{"compound": "Ta2NbGe6", "space_group": "C222", "method": "PBEsol", "K0 [GPa]": 163}
{"compound": "δ-WN", "space_group": "P-6m2", "method": "PBEsol", "K0 [GPa]": 407, "experiment": "bulk modulus = 342 GPa (powder, hydrostatic volume compression)"}
{"compound": "YLuCo4Ge4", "space_group": "Cmmm", "method": "PET-OMat-S (machine-learned potential)", "K0 [GPa]": 127}
{"compound": "Fr3Cs2HBr4", "space_group": "C2/m", "method": "PBEsol", "K0 [GPa]": 11}
{"compound": "chalcopyrite LiInS2", "space_group": "I-42d", "method": "PET-OMat-S+D3(BJ) (machine-learned potential)", "K0 [GPa]": 42}
{"compound": "ZrNbZn", "space_group": "I4mm", "method": "PBEsol", "K0 [GPa]": 130}
{"compound": "ScIn2YN4", "space_group": "R3m", "method": "MACE-MPA-0 (machine-learned potential)", "K0 [GPa]": 161}
{"compound": "LaScGa2", "space_group": "Fm-3m", "method": "PET-OMAD-S (machine-learned potential)", "K0 [GPa]": 68}
{"compound": "Ni3ZnAl2", "space_group": "P4/mmm", "method": "HSE06", "K0 [GPa]": 162}
{"compound": "scheelite-type ScVO4", "space_group": "I41/a", "method": "PBEsol", "K0 [GPa]": 172, "experiment": "ScVO4 (zircon, I41/amd): bulk modulus = 178 GPa (300 K, high-pressure powder XRD)"}
{"compound": "Sr5Mg3Ge4", "space_group": "P-43m", "method": "r²SCAN", "K0 [GPa]": 35}
{"compound": "In4AsSb3", "space_group": "P-4m2", "method": "PBEsol", "K0 [GPa]": 45}
{"compound": "Sc4TiNbIn6", "space_group": "I4/mmm", "method": "PET-OMat-S (machine-learned potential)", "K0 [GPa]": 80}
{"compound": "La6Sc2SO", "space_group": "Fm-3m", "method": "HSE06", "K0 [GPa]": 52}
{"compound": "MgPbSn2Te4", "space_group": "P2/m", "method": "PBEsol", "K0 [GPa]": 47}
{"compound": "Nb5In", "space_group": "P4/mmm", "method": "PBEsol", "K0 [GPa]": 166}